DFT results

We ran DFT-HSE06 on a sheet of Y2Te2S (lattice parameters set to Bi2Te2S values) and found that its calculated band gap is 1.63 eV.
When BaSrTiSnO6 (F-43m) is calculated with DFT-PBEsol, the calculated smallest direct gap is 3.179 eV.
We ran DFT-PBE on cubic strontium chloride (remark: without LO-TO splitting) and found that its highest zone-center phonon frequency is 172 cm-1.
We ran HSE06@PBE on stishovite (silicon dioxide) (+2.4% [001]/[100] shear strain) and found that its calculated smallest direct gap is 7.144 eV. Experiment gives unstrained SiO2 (P42/mnm) an optical gap of 8.75 eV (single crystal, 290 K, optical absorption threshold).
We ran PET-OMat-S (machine-learned potential) on InAlSc2N4 (Imma, no. 74) (at 3 gigapascals) and found that its volume is 11.1 Å³/atom.
We ran DFT-PBEsol on AlGaO3 (R32, no. 155) (+3% [11-20]/[1-100] shear strain) and found that its mean electron effective mass is 0.31 m_e.
When Sn2BiKO6 (Amm2, no. 38) (+1% strain applied along the [010] axis) is calculated with DFT (LDA), the hole mass (harmonic mean over directions) is 1.614 m_e.
When a sheet of Zn2PBr is calculated with r2SCAN+D3(BJ) (remark: doubtful), the ionization energy is 4.35 eV.
We ran SCAN on Sr2ZrSnO6 (I4/m) (-2% biaxial strain in the (110) plane) and found that its calculated band gap is 5.08 eV.
When ZrY2O5 (Cmcm, no. 63) is calculated with DFT-PBE, the volume is 15.9 Å³/atom.
We ran DFT-PBEsol on Ca4BiAs (I4mm) (at 2 GPa) and found that its volume is 27.9 Å³/atom.
When ZnSn2SeTe2 (P3m1, no. 156) is calculated with PET-OMat-S (machine-learned potential) (remark: doubtful: the cell is unstable against strain in DFT), the elastic constant C11 is -160.5 GPa, the elastic constant C12 is 232.4 GPa, the elastic constant C13 is 6.92 GPa, the elastic constant C33 is 15.90 GPa and the elastic constant C44 is -270.1 GPa.